DFT results

Formula  Space group  Method  Rare-earth valence (Hubbard-I)  Energy to transfer an electron from the filled bands into the 4f shell [eV]
NaEuTi<sub>2</sub>O<sub>6</sub>  #1  the Hubbard-I limit (on PBEsol, with multiplets scaled to measurement)  3  3.1
Eu(OH)<sub>2</sub>Cl  #11  the Hubbard-I limit (on PBEsol, with multiplets scaled to measurement)  3  3.2
RbEuAs<sub>2</sub>O<sub>7</sub>  #160  the Hubbard-I limit (on PBEsol, with multiplets scaled to measurement)  3  3.59
La<sub>3</sub>EuO<sub>4</sub>Se<sub>2</sub>  #156  the Hubbard-I limit (on PBEsol, with multiplets scaled to measurement)  3  2.1
YbVO4  Cmcm  the Hubbard-I limit (on PBEsol, with multiplets scaled to measurement)  3  4.2
Cs2EuAlO4  I-4, tetragonal  the Hubbard-I limit (on PBEsol, with multiplets scaled to measurement)  3  3.2